{"formula": "CsSnI3", "sg": "Pnma", "xc": "vdW-DF2", "remark": "it relaxed far from the starting structure", "calculated smallest valence-to-conduction band separation at the same k-point [eV]": 1.33}
{"formula": "HgIn2S4", "sg": "Fd-3m", "measured": "smallest direct gap 1.75 eV (optical reflection)", "xc": "r²SCAN", "calculated smallest valence-to-conduction band separation at the same k-point [eV]": 1.19}
{"formula": "LiSrBO₃", "sg": "P2₁/c, no. 14", "case": "r²SCAN-relaxed geometry", "xc": "G0W0@r2SCAN", "calculated smallest valence-to-conduction band separation at the same k-point [eV]": 7.78}
{"formula": "Ba2GdNbO6", "sg": "I4/m", "xc": "r2SCANh", "calculated smallest valence-to-conduction band separation at the same k-point [eV]": 4.38}
{"formula": "Ce₆Si₄S₁₇", "sg": "P1̄, no. 2", "case": "r²SCAN-relaxed geometry", "measured": "band gap 2.56 eV (triclinic)", "xc": "B3LYP", "calculated smallest valence-to-conduction band separation at the same k-point [eV]": 3.82}
{"formula": "orthorhombic Ba2SiO4", "sg": "Pnma", "xc": "r2SCAN+D4", "calculated smallest valence-to-conduction band separation at the same k-point [eV]": 5.43}
{"formula": "yellow indium(I) chloride", "xc": "r2SCAN+rVV10", "calculated smallest valence-to-conduction band separation at the same k-point [eV]": 2.25}
{"formula": "Cs2MgGe3Se8", "sg": "P212121", "case": "on the r2SCAN+rVV10 structure", "measured": "band gap 2.04 eV (orthorhombic)", "xc": "HSE", "calculated smallest valence-to-conduction band separation at the same k-point [eV]": 2.49}